ZrSb(001) slab (No. 198), film thickness 5.6 Å
functional: PBEsol
mean density of states in a window of roughly ±0.4 eV centred on EF: 0.553 states/eV per atom

CoNiGe2(010) slab (No. 31), film thickness 16.0 Å
functional: r2SCAN
calculated bandgap: 0.0 eV

rock-salt AlN
functional: PBEsol
mean atomic volume: 8 Å^3/atom
lab value: AlN (P63mc): volume 10.43 Å³/atom (diffraction)

TiNbB2(010) slab (No. 38), film thickness 4.9 Å
functional: LDA
mean density of states in a window of roughly ±0.2 eV centred on EF: 0.993 states/eV per atom

Si5C3Ge2 (C2), (100) surface, 7.6 Å film
functional: PBEsol
remark: doubtful: the gap is so narrow that the bands may be crossed or inverted
calculated minimum direct energy gap: 0.252 eV

tetragonal BaO2 (I4/mmm)
functional: PBE
mean atomic volume: 17 Å^3/atom
lab value: volume 16.52 Å³/atom (diffraction)

Ni4SiGe3 (No. 11)
functional: PBEsol
crystallographic density Dx: 7.809 g/cm³
mean nearest-neighbour (NN) spacing: 2.307 angstrom
unit-cell parameter c: 11.37 angstrom
lattice angle β of the conventional cell: 90.04 °
average distance between Ni and its 10 nearest neighbours: 2.524 angstrom

MoWCo4 (No. 216), Mo_{Co} (q = 0), supercell of 24 atoms
functional: PBEsol
remark: doubtful
total spin magnetic moment of the cell: 0.001 μ_B
largest atomic spin magnetic moment: 0.000 μ_B
DOS spin polarization near EF: -9.35 %

Sc3AlN4(11-20) slab (No. 166), film thickness 4.7 Å
functional: SCAN
ionisation energy: 3.5 eV

SnGeSi(010) slab (No. 8), 6.3 Å slab, dangling bonds saturated with H
functional: HSEsol
calculated bandgap: 2.1 eV

Ta3Nb2(001) slab (No. 12), film thickness 15.4 Å
functional: PBE
remark: doubtful: it includes the strain energy of another functional's geometry
surface energy per unit area: 2.3 J m-2

ZrTiSi2 (Pmn21), (100) surface, 5.6 Å film
functional: PBEsol
mean density of states in a window of roughly ±0.2 eV centred on EF: 0.543 states/eV per atom

WMoSe4 (P-1), Sb substituting for Mo, 1 in 4
functional: PBE+D3(BJ)
unit-cell parameter a: 3.361 angstrom
b: 5.840 angstrom
unit-cell parameter c: 13.03 angstrom
doped-site bond distance d_avg, averaged over the 6 nearest neighbours: 2.676 angstrom
relative variation of the volume per atom: 4.193 %

In2AlNP2 (No. 156), V_{Al} (q = 0), supercell of 24 atoms
functional: LDA
remark: doubtful
total spin magnetic moment of the cell: 0.001 μ_B
largest atomic spin magnetic moment: 0.000 μ_B

Mg6SiGe2 (Immm)
functional: TPSS
mean atomic volume: 22 Å^3/atom

BP (No. 194), two-dimensional crystal, 3 ML
functional: r2SCAN
E_vac − E_CBM: 5.0 eV

In6PAs3Sb2 (P3m1), neutral As vacancy (site 1 of 3), 36-atom cell, from the pure elements
functional: MACE-MPA-0 (machine-learned potential)
E_f: 0.5 eV

SnSiGe2 (Cm)
functional: RPBE
mean density of states in a window of roughly ±0.4 eV centred on EF: 0.085 states/eV per atom

InGaP2(11-20) slab (No. 156), film thickness 6.0 Å
functional: PET-OMat-S (machine-learned potential)
surface energy per unit area: 0.6 J m-2

LiBiI4 (Imma), (110) surface, 12.5 Å film
functional: SCAN
calculated minimum direct energy gap: 2.102 eV

MgGeP2(010) slab (No. 33), film thickness 4.1 Å
functional: r2SCAN
calculated minimum direct energy gap: 1.800 eV
lab value: bulk MgGeP2 (sphalerite, F-43m): band gap 2.0 eV

Pb6SSe5 (No. 12)
functional: PET-OMat-S (machine-learned potential)
K0: 45 GPa

GaAlB2N4(11-20) slab (No. 156), film thickness 7.2 Å
functional: RPBE
E_vac − E_CBM: 2.8 eV

Hf3S3TeSe2 (P31m)
functional: optB88-vdW
electron band mass: 0.50 mₑ